rhombohedral ZnCd4S2Te3 [R3m] | DFT-r2SCAN | lowest optical phonon at the zone centre (negative if imaginary) 22.24 cm⁻¹
trigonal BaHfAs2O8 [P-3] | DFT-PBEsol | lowest optical phonon at the zone centre (negative if imaginary) 39.25 cm⁻¹ | mean electronic relative permittivity 3.407 | long-wavelength refractive index (mean over directions) 1.846 | birefringence (extraordinary less ordinary index) -0.013
tetragonal YNiZnSi2 [I-4m2] | MACE-MPA-0 (machine-learned potential) | lowest optical phonon at the zone centre (negative if imaginary) 87.17 cm⁻¹
orthorhombic Cd4Al [Immm] | DFT-PBEsol | lowest optical phonon at the zone centre (negative if imaginary) 45.88 cm⁻¹
tetragonal CaPdNiP2 [I-4m2], uniaxial strain ε = +1.2% along [001] | DFT-r2SCAN | lowest optical phonon at the zone centre (negative if imaginary) 95.45 cm⁻¹
orthorhombic Ag2CdGeS2Te2 [Fmm2] | DFT (LDA) | lowest optical phonon at the zone centre (negative if imaginary) 13.96 cm⁻¹
monoclinic AcLaTl2Se2S2 [P2/m], shear strain of +1.5% between the [010] and [100] directions | DFT-PBEsol | lowest optical phonon at the zone centre (negative if imaginary) 18.57 cm⁻¹ | mean electronic relative permittivity 7.476 | long-wavelength refractive index (mean over directions) 2.734
Bi2Se3 [P21/m], -1.5% biaxial strain in the (100) plane | DFT-r2SCAN | lowest optical phonon at the zone centre (negative if imaginary) 37.93 cm⁻¹ | mean electronic relative permittivity 12.89 | long-wavelength refractive index (mean over directions) 3.591; vs experiment: unstrained Bi2Se3 (R-3m): electronic permittivity 25.6 (in the basal plane, infrared reflectivity)
GdSnN [P4/nmm], at 1 GPa | HSEsol | lowest optical phonon at the zone centre (negative if imaginary) 26.71 cm⁻¹
zinc blende HgSe, uniaxial strain ε = -1.5% along [111] | Stillinger-Weber (force field) | lowest optical phonon at the zone centre (negative if imaginary) 216.5 cm⁻¹
tetragonal Hf3RuZn2 [P4/mmm] | DFT-PBEsol | lowest optical phonon at the zone centre (negative if imaginary) 71.80 cm⁻¹ | resistivity from phonons at 300 K (in the basal plane) 36.65 μΩ cm | resistivity from phonons at 300 K (along c) 26.95 μΩ cm | electron-phonon coupling constant λ 0.147 | electrons' mean free path at 300 K 11.28 nm
orthorhombic TaNbAsN [Pmm2] | DFT-r2SCAN | lowest optical phonon at the zone centre (negative if imaginary) 60.80 cm⁻¹
MgLaNO [Pmc21] | DFT-HSE06 | lowest optical phonon at the zone centre (negative if imaginary) 88.93 cm⁻¹
monoclinic Ca3Ga2As4 [C2/c], fixed Ca3Ga2P4 cell | DFT-PBEsol | lowest optical phonon at the zone centre (negative if imaginary) 64.76 cm⁻¹
orthorhombic Cu2SiS3 [Cmc21], +1.5% equibiaxial strain in (010) | DFT-r2SCAN | lowest optical phonon at the zone centre (negative if imaginary) 69.93 cm⁻¹ | mean electronic relative permittivity 7.875 | long-wavelength refractive index (mean over directions) 2.806
alpha-AuO2F6 | r2SCAN+D3(BJ) | lowest optical phonon at the zone centre (negative if imaginary) 76.81 cm⁻¹
tetragonal BaGaAlSe4 [P4/nbm] | MACE-MPA-0 (machine-learned potential) | lowest optical phonon at the zone centre (negative if imaginary) 35.57 cm⁻¹
laitakarite (Bi4Se3) [R-3m], biaxially strained by +3% in the (0001) plane, cell otherwise fixed | rVV10 | lowest optical phonon at the zone centre (negative if imaginary) 18.99 cm⁻¹
triclinic Bi3SbS4Br4 [P1], -1.2% equibiaxial strain in (100) | HSE06+D3(BJ) | lowest optical phonon at the zone centre (negative if imaginary) 36.34 cm⁻¹
monoclinic InAl3As2SbP [Pm] | DFT-r2SCAN | lowest optical phonon at the zone centre (negative if imaginary) 49.20 cm⁻¹
monoclinic Sr2SnPbSi [Pm], -1.2% equibiaxial strain in (010) | DFT-r2SCAN | lowest optical phonon at the zone centre (negative if imaginary) 52.40 cm⁻¹
trigonal Mg2SiO4 [P-3m1], uniaxial strain ε = -2.4% along [1-100] | DFT-PBEsol | lowest optical phonon at the zone centre (negative if imaginary) 141.1 cm⁻¹ | mean electronic relative permittivity 2.902 | long-wavelength refractive index (mean over directions) 1.703; vs experiment: unstrained Mg2SiO4 (olivine): refractive index 1.651 (at 589 nm, mean index)
InAl4As2Sb3 [Cm], +2% uniaxial strain along [010], other dimensions held | DFT-PBEsol | lowest optical phonon at the zone centre (negative if imaginary) 41.98 cm⁻¹
monoclinic Ba2MgIn3 [Cm], +0.75% equibiaxial strain in (001) | SevenNet-l3i5 (machine-learned potential) | lowest optical phonon at the zone centre (negative if imaginary) 45.78 cm⁻¹